Calculated properties

Within r2SCAN meta-GGA, Cu2ZnSiTeSe3 (Cm) is found to have a ρ_calc of 5.42 g/cm3, an E_hull (compound itself excluded from the hull) of 30 meV atom⁻¹ and a cohesive energy of the solid of 3.38 eV/atom. Within r2SCAN meta-GGA, Ag2AlO2 (R-3m) is found to have an average volume per atom of 11.7 Å^3/atom. Within band alignment (HSE06, as a correction to r2SCAN+rVV10), the (110) surface of chalcopyrite LiGaTe2 (against: water) is found to have an energy difference E_C − E(H⁺/H₂) at pH 7 (HSE06, vacuum scale) of 0.64 eV, an OER driving force of photogenerated holes at pH 7 from HSE06 of 0.64 eV and a limiting overpotential available for splitting neutral water on the most stable crystal face at the HSE06 level of 0.64 eV. Within HSE06, as a correction to r2SCAN+rVV10, the (10-10) surface of GeSi15C16 (P3m1) (against: water) is found to have a HSE06 ionization potential of 5.80 eV and an E_vac − E_C (HSE06) of 2.99 eV. Within HSE06 hybrid DFT, Gd3O(CO3)3(OH) (P31c) is found to have a calculated minimum direct energy gap of 6.31 eV, a ρ_calc of 5.57 g/cm3 and an E_hull (compound itself excluded from the hull) of 62 meV atom⁻¹. The (113) surface of La4Cu2Te3 (C2/m) was studied in GGA-PBEsol, where its work function φ equals 2.89 eV. Within r2SCAN meta-GGA, MnFe3Si4 (Im-3m) is found to have a ρ_calc of 6.81 g/cm3, an E_hull (compound itself excluded from the hull) of 54 meV atom⁻¹, a cohesive energy of the solid of 4.74 eV/atom and an electronic DOS g(E_F) of 0.42 per eV per atom. When YPO4 (I41/amd) is measured, the optical gap is 8.55 eV (powder, 7 K, exciton peak in VUV luminescence excitation spectrum). monazite-type YPO4 was studied in HSE06 hybrid DFT, where its calculated electronic band gap equals 7.66 eV.